C4H10CaN2O5 (P-1): theory against experiment

Volume: calculated: r2SCAN+rVV10 8.31 Å³/atom | measured: 8.92 Å³/atom (296 K, diffraction)